DFT results

formula  symmetry  system  method  remark  top optical phonon [cm-1]  measured
27R-silicon carbide  R3m  -  MEAM (force field)  without LO-TO splitting  1202  SiC (3-layer polytype, F-43m): highest zone-centre phonon = 795 cm⁻¹ (Raman)
monoclinic Al$_2$Li$_2$SeS$_3$  C2  -  HISS  without LO-TO splitting  448  -
trigonal Zn$_4$STe$_3$  P3m1  -  DFT (r2SCAN)  without LO-TO splitting  305  -
orthorhombic Sr$_2$CuO$_3$ (distrontium cuprate)  Immm  -  DFT (PBEsol)  without LO-TO splitting  524  -
trigonal IrCuK$_2$H$_6$  P$\bar{3}$m1  -  DFT (r2SCAN)  without LO-TO splitting  1971  -
tetragonal K$_2$O (dipotassium oxide)  P4$_2$/mnm  -  DFT (LDA)  without LO-TO splitting  294  -
TiMo2  Cmmm  -  DFT (PBEsol)  without LO-TO splitting  282  -
trigonal PbSi$_4$C$_5$  P3m1  -  DFT (r2SCAN)  without LO-TO splitting  936  -
tetragonal AlScN$_2$  P$\bar{4}$m2  -  DFT (r2SCAN)  without LO-TO splitting  669  -
Pt2Mo-type Ni$_2$V  Immm  ε$_{biax}$ = +1.6% in the (010) plane  DFT (PBEsol)  without LO-TO splitting  271  -
zinc gallate spinel  -  -  PET-OMat-S (machine-learned potential)  without LO-TO splitting  659  highest zone-centre phonon = 706 cm⁻¹ (powder, Raman)
trigonal Cd$_3$Mg$_3$Se$_5$Te  P3m1  under uniaxial strain of -2.4% in the [0001] direction  DFT (r2SCAN)  without LO-TO splitting  313  -